Simulation summary

| crystal | space group | case | method | result | experiment |
|---|---|---|---|---|---|
| AlNi$_2$W | Fm-3m | - | MACE-MPA-0 (machine-learned potential) | isotropic shear modulus μ (Hill approximation) 33.85 GPa; modulus of elasticity (Hill average) 96.07 GPa; elastic constant C$_{11}$ 205.6 GPa; elastic constant C$_{12}$ 194.6 GPa; elastic constant C$_{44}$ 88.28 GPa; Poisson's ratio (Voigt–Reuss–Hill average) 0.419 | - |
| thortveitite-type In$_2$O$_7$Si$_2$ | - | under 3 GPa | PET-OMat-S (machine-learned potential) | volume 12.2 A^3/atom | In2O7Si2 (C2/m) at ambient pressure: volume 11.89 Å³/atom (300 K, diffraction) |
| BaO$_2$Pb | Pma2 | - | DFT (r2SCAN) | theoretical smallest direct gap 2.151 eV | - |
| orthorhombic O$_3$PbZr | - | - | HSE06@PBE | theoretical E$_{gap}$ 3.84 eV | - |
| ordered Ga$_{0.4}$Al$_{0.6}$P$_{0.6}$As$_{0.4}$ | Cm | (100) biaxial strain, ε = -3% | SevenNet-0 (machine-learned potential) | E(ε) − E(0) 16.14 meV atom⁻¹; mean in-plane stress (negative in compression) -3.992 GPa | - |
| AsCa$_3$Sb | Pm-3m | uniaxial strain ∥ [110]: +2.4% | PET-OMat-S (machine-learned potential) | volume 33.5 A^3/atom | - |
| ordered Hf$_{0.5}$Ti$_{0.5}$TaN$_2$ | P2/m | - | SevenNet-l3i5 (machine-learned potential) | isotropic shear modulus μ (Hill approximation) 87.25 GPa; modulus of elasticity (Hill average) 238.0 GPa; Poisson's ratio (Voigt–Reuss–Hill average) 0.364; longitudinal wave velocity of the polycrystalline aggregate 5.729 km/s; polycrystalline transverse sound velocity 2.649 km/s; elastic Debye temperature θ$_D$ 402.5 K | - |
| Ga$_3$O$_6$Y | R3 | (0001) biaxial strain, ε = -3% | r²SCAN+D3(BJ)-ATM | conduction-band effective mass 0.32 m_e | - |
| Br$_2$Ni | R-3m | - | PBE+D3(BJ) | volume 23.1 A^3/atom | volume 24.21 Å³/atom (diffraction) |
| Pd4GeSi3 | Pm | -2% biaxial strain in the (010) plane | DFT (r2SCAN) | volume 14.9 A^3/atom | - |
| InLiO | P4/mmm | - | DFT-PBE | volume 14.0 A^3/atom | - |
| Sc2SnSiO7 | Cm | - | HSEsol | theoretical E$_{gap}$ 5.67 eV | - |